DFT results

According to SevenNet-0+D3(BJ) (machine-learned potential), a neutral P vacancy (next to 3 Al and 1 Ga) in GaAl5P6 (space group C222) (supercell size: 24 atoms, reference: pure elements) has a defect formation enthalpy ΔHf of 3.51 eV. According to LDA, CoAuPb4 (space group I422) has a cell volume per atom of 22.2 Å³/atom. At the PBE level, the (100) surface of TiCoSi (space group Pnma) (12.2 Å film) shows a work function of 4.80 eV. According to PET-OMat-S (machine-learned potential), a (010)-oriented surface of ordered Hf0.5Zr0.5H2 (space group C2/m) (7.0 Å thick layer) has a γ_surf of 1.51 J/m2. At the r²SCAN+rVV10 level, MgMn6Sn3Ge3 (space group P-6m2) (remark: doubtful: it includes the strain energy of another functional's geometry) shows a formation energy per atom of -0.07 eV atom⁻¹. At the PET-MAD-S 1.6 (machine-learned potential) level, the (100) surface of Nb3Mo4 (space group C2/m) (10.1 Å film) shows a γ_surf of 3.04 J/m2. According to PBE, Ga5AlN6 (space group P3m1) has a calculated widest band gap in the vicinity of the Fermi level of 1.879 eV and a calculated E_LUMO − E_HOMO of 1.879 eV. When undoped AlP (zincblende, F-43m) is measured, the band gap is 2.45 eV (298 K, indirect). At the PBEsol level, S substituting for P in zinc-blende AlP (space group F-43m) (1 in 16) shows a calculated widest band gap in the vicinity of the Fermi level of 1.352 eV and a calculated E_LUMO − E_HOMO of 0.000 eV. At the PBE level, a sheet of Ge2SeS shows a frequency of the highest optical mode at Γ in the computed cell of 308.9 1/cm and an E_mix (reference: GeSe and GeS sheets of the same type) of 4.530 meV/atom. At the LDA level, PdCo2S4 (space group Fd-3m) shows a cell volume per atom of 14.6 Å³/atom. Experimentally, bulk NaBr (NaCl structure, Fm-3m) has a band gap of 7.5 eV. At the HSE06 level, the (110) surface of rock-salt NaBr (space group Fm-3m) (10.5 Å film) shows a calculated lowest direct bandgap of 4.806 eV. According to PBE+D3, a neutral Se vacancy (3-fold site) in a sheet of Bi2Se3 (cell size N_atoms = 35) has an E_vac − E_CBM of 4.85 eV. At the PBE0 level, MgCdZn2Se4 (space group Cm) shows a calculated Eg of 3.02 eV. At the PBEsol+D3 level, a neutral Bi vacancy (site 2 of 6) in Bi3Te2Se (space group P3m1) (supercell size: 36 atoms, reference: pure elements) (remark: doubtful: it includes the strain energy of another functional's geometry) shows a defect formation enthalpy ΔHf of 2.06 eV. According to PBE, a (11-20)-oriented surface of CuPt-ordered GaAs0.5Sb0.5 (space group R3m) (4.2 Å thick layer) has a γ_surf of 0.36 J/m2. In experiments on Sn3N4 (Fd-3m), the ionisation energy is 5.9 eV (film). According to PBEsol, a (0001)-oriented surface of β-Sn3N4 (5.2 Å thick layer) has an IP of 5.68 eV. At the PBEsol level, a (010)-oriented surface of InSe (space group Pnnm) (5.5 Å thick layer) shows a mean NN distance of 2.750 Å, a film thickness t from the outermost nuclear positions of 3.054 Å and a smallest interatomic separation of 2.750 Å. At the PBEsol level, Al2BP3 (space group I-4m2) shows a length of lattice vector a of 3.598 Å and a c of 16.05 Å. At the PET-OMat-S (machine-learned potential) level, BiS2 (space group C2/m) shows a cell volume per atom of 25.3 Å³/atom. At the PET-MAD-S 1.6 (machine-learned potential) level, a (100)-oriented surface of stannite Cu2CdGeSe4 (5.7 Å thick layer) shows a γ_surf of 0.65 J/m2. At the PBE level, InAlO3 (space group R32) shows a length of lattice vector a of 5.240 Å, a c of 13.76 Å, a calculated density of 5.777 g/cm³, a mean NN distance of 1.991 Å and a mean Al–neighbor distance (6 nearest neighbors) of 1.972 Å. According to PBE, a (001)-oriented surface of Ni (space group Fm-3m) (6.9 Å thick layer) has a DOS near EF (about ±0.2 eV) of 1.781 states/eV per atom, a spin polarization P close to the Fermi level of -81.84 % and a maximum site-projected spin moment of 0.708 μB. At the PBEsol level, a (010)-oriented surface of PtPdGe2 (space group Pmn21) (5.7 Å thick layer) shows a work function of 4.83 eV. At the HSE06@PBE level, a (100)-oriented surface of GaB2N3 (space group Imm2) (8.2 Å thick layer) shows a calculated lowest direct bandgap of 3.764 eV. At the PBEsol level, Ga substituting for Al (site 5 of 8) in Ti3MoAl8 (space group Imm2) (12.5% Ga) shows a DOS near EF (about ±0.4 eV) of 0.554 states/eV per atom. According to PET-OMat-S (machine-learned potential), a neutral Mg vacancy in MgCd2ZnS4 (space group P3m1) (supercell size: 32 atoms, reference: pure elements) has a defect formation enthalpy ΔHf of 5.41 eV. According to SCAN, a Si-on-Ga substitution (next to 1 N) in Ga2NP (space group P3m1) (dopant: Si, 25%) (remark: doubtful) has a DOS near EF (about ±0.4 eV) of 0.174 states/eV per atom. At the LDA level, a (110)-oriented surface of CoAl6 (space group Immm) (11.3 Å thick layer) shows a DOS near EF (about ±0.2 eV) of 0.465 states/eV per atom. At the HSE06@PBE level, a 2D form of BiSbTe3 (space group R3m) (3L) (remark: doubtful) shows an IP of 4.72 eV. According to r2SCAN, a neutral Al vacancy in θ-Al2Cu (space group I4/mcm) (24-atom cell, Al-rich) has a defect formation enthalpy ΔHf of 1.37 eV. At the PBE level, a (0001)-oriented surface of Rh3Si2 (space group P-3m1) (5.0 Å thick layer) (remark: doubtful: it includes the strain energy of another functional's geometry) shows a γ_surf of 1.64 J/m2. At the PBEsol level, a (110)-oriented surface of Fe3Ni2 (space group I4/mmm) (3.5 Å thick layer) shows a DOS near EF (about ±0.2 eV) of 1.021 states/eV per atom, a spin polarization P close to the Fermi level of -66.30 % and a maximum site-projected spin moment of 2.968 μB.